DFT results

vdW-DF-C09 run on Heusler Co2SnZr finished: computed band gap Eg = 0.00 eV
vdW-DF-cx run on NiRuSi4 (R-3m) (remark: doubtful: it includes the strain energy of another functional's geometry) finished: ΔEf = -0.35 eV per atom
PBE+D3(BJ) run on 1T-Se2Ti (P-3m1), under 4.5 GPa pressure finished: a = 3.407 Å, c-axis lattice parameter = 5.651 Å, ρ_calc = 6.017 g/cm3, mean NN distance = 2.513 Å, smallest first-neighbour distance of selenium = 2.513 Å, longest Se bond length in the first coordination shell = 2.513 Å [measured: Se2Ti (C6 (CdI2 type), P-3m1) at ambient pressure: a = 3.537, c = 6 Å (298 K); Se2Ti (hexagonal, P-3m1) at ambient pressure: density 5.26 g/cm³]
LDA run on LiNaS4Y2 (P1), P1-ordered (remark: doubtful: it includes the strain energy of another functional's geometry) finished: total energy with respect to the C2/m-ordered phase = 33.55 meV atom⁻¹
PBEsol run on CsCuN2Sn (P-4m2) finished: ρ_calc = 5.823 g/cm3, mean NN distance = 2.345 Å, a = 3.761 Å, c-axis lattice parameter = 6.917 Å, Sn-site bond length averaged over the 4 nearest neighbours = 2.177 Å
PBE run on Co5FePt6 (Cmmm), (001) plane strained biaxially by +3% finished: longest Pt bond length in the first coordination shell = 2.794 Å, out-of-plane strain normal to (001) = -1.533 %
r2SCAN run on RhRu5 (C2/m), ε_biax = +2.4% in the (001) plane, all other strains zero finished: mean NN distance = 2.678 Å, smallest first-neighbour distance of rhodium = 2.703 Å, longest Rh bond length in the first coordination shell = 2.790 Å
r2SCAN run on Hf2N4TiV (P4mm), under 8 GPa pressure finished: a = 3.071 Å, c-axis lattice parameter = 8.680 Å, ρ_calc = 10.38 g/cm3, mean NN distance = 2.064 Å, smallest first-neighbour distance of hafnium = 2.067 Å, longest Hf bond length in the first coordination shell = 2.338 Å
PBE run on orthorhombic CoSb2 finished: density of states within about 0.2 eV of the Fermi energy = 0.362 states/eV per atom
PBEsol run on BrK4P (R-3m) finished: ρ_calc = 1.871 g/cm3, mean NN distance = 3.200 Å, a = 5.566 Å, c-axis lattice parameter = 26.52 Å, Br-site bond length averaged over the 8 nearest neighbours = 3.552 Å
LDA run on AsIn2N (P3m1) (remark: without LO-TO splitting) finished: maximum zone-center phonon frequency (no LO-TO splitting) = 490 cm^-1
PBE+U run on Mn2VPb2O8 (P21/m) finished: a = 7.373 Å, cell parameter along the b axis = 6.624 Å, c-axis lattice parameter = 9.190 Å, conventional-cell β = 112.9 deg
PBE run on CdP2Si (I-42d) finished: volume per atom = 21.7 Å^3/atom
revPBE run on Cu5Ni3 (P2/m), ε_biax = +1.5% in the (010) plane, all other strains zero finished: strain energy = 5.688 meV atom⁻¹, average in-plane stress (tensile positive) = 4.754 GPa
PBEsol run on LaP2Ru2 (I4/mmm) finished: volume per atom = 17.1 Å^3/atom
PBEsol run on VRuNiSi (I-4m2), at 16 GPa finished: density of states within about 0.2 eV of the Fermi energy = 0.963 states/eV per atom, mean Fermi speed = 2.140 10⁵ m/s, near-EF spin polarization = -16.46 %, highest spin moment of any atom = 0.595 Bohr magnetons
r2SCAN run on Zr3PtS8 (R-3m), -2% biaxial strain in the (11-20) plane finished: hole effective mass (harmonic mean over directions) = 0.599 mₑ
SCAN run on Fe3GeOS4 (P-6m2) finished: total magnetic moment per atom = 1.33 μB/atom
PET-OMAD-S+D3(BJ) (machine-learned potential) run on As2STe2 (R3m) finished: volume per atom = 23.0 Å^3/atom
SevenNet-0 (machine-learned potential) run on HfO8SiSn2 (Pmmm), (001) plane strained biaxially by -1% finished: volume per atom = 11.3 Å^3/atom
PBE run on ScPb2NbO6 (Amm2), -1.5% biaxial strain in the (100) plane finished: computed direct band gap = 2.838 eV [measured: unstrained ScPb2NbO6 (alloy, Pm-3m): band gap 3.2 eV (optical absorption edge)]
HSE06@PBE run on H2Na2OTe (Pm), under uniaxial strain of -1% in the [010] direction finished: computed direct band gap = 2.464 eV
PBE run on ordered Cd0.5Zn0.5O (P4/mmm), under 6 GPa pressure finished: density of states within about 0.2 eV of the Fermi energy = 0.075 states/eV per atom
PBE+D3 run on CGePb2 (R3m) finished: volume per atom = 25.7 Å^3/atom
r2SCAN run on NiGe (Pm-3m) finished: density of states within about 0.2 eV of the Fermi energy = 0.461 states/eV per atom, mean Fermi speed = 6.769 10⁵ m/s
rev-vdW-DF2+U run on Cl3NiRb (P63/mmc) finished: highest spin moment of any atom = 1.717 Bohr magnetons [measured: ordered moment 1.3 μB (for Ni, neutron diffraction)]
PBEsol run on CoCu3 (Cmmm) finished: total magnetic moment per atom = 0.33 μB/atom
PBE run on O8TaV3 (Cmmm), (100) plane strained biaxially by +1.6% (remark: doubtful: the average over energy may be far from the value at the Fermi level itself, and can even change the other way) finished: density of states within about 0.4 eV of the Fermi energy = 0.446 states/eV per atom, near-EF spin polarization = 98.87 %
r2SCAN run on CuTi3 (Pm-3n) finished: ΔEf = -0.05 eV per atom
PW91 run on TiMoN2F4 (Amm2) (remark: doubtful: it includes the strain energy of another functional's geometry) finished: ΔEf = -2.09 eV per atom
LDA run on 24R-SiC (R3m), +0.75% uniaxial strain along [0001] finished: volume per atom = 10.3 Å^3/atom [measured: unstrained SiC (24-layer polytype, R3m): volume 10.37 Å³/atom (diffraction)]
LDA run on N2O3Si3 (Cmc21), lattice fixed to that of Ge3N2O3 (remark: doubtful) finished: hole effective mass (harmonic mean over directions) = 1.026 mₑ